Calculated properties

Calculations on AlBN2 (space group P3m1, no. 156) with HSE06 hybrid DFT yield a calculated band gap of 4.89 eV.
Calculations on RhCo2Ni (space group Pmm2, no. 25) (ε_[010] = -1.2%, uniaxial) with DFT (PBEsol) yield a magnetic moment of 1.21 μB/atom.
With DFT (PBEsol), we obtain for fluorite-type PtGa2 (space group Fm-3m) an elastic constant C44 of 30.08 GPa.
Calculations on Na3Hg2 (space group P4/mbm) with PET-OMAD-S (machine-learned potential) yield a formation energy of -0.19 eV/atom. Measurements on Na3Hg2 (P42/mnm) find a formation enthalpy of -22.2 kcal/mol.
Calculations on Ni4In3Si3 (space group Pm, no. 6) with DFT-LDA yield a density of states within about 0.2 eV of the Fermi level of 0.430 states/eV per atom.
With DFT (PBEsol), we obtain for SnSi3CGe3 (space group Amm2, no. 38) (ε_[010] = -2%, uniaxial) a density of states within about 0.2 eV of the Fermi level of 0.243 states/eV per atom.
Calculations on RbFeMo2O8 (space group P-3m1) with DFT-LDA yield a largest spin moment on one atom of 0.885 μB. Experimentally, RbFeMo2O8 (P-3) has an ordered moment of 3.9 μB (for Fe, 2 K, neutron diffraction).
With PET-OMAD-S (machine-learned potential), we obtain for Sn (space group Cmcm) a volume of 37.6 Å³/atom. In experiments on Sn (I41/amd), the volume is 27.06 Å³/atom (298 K, diffraction).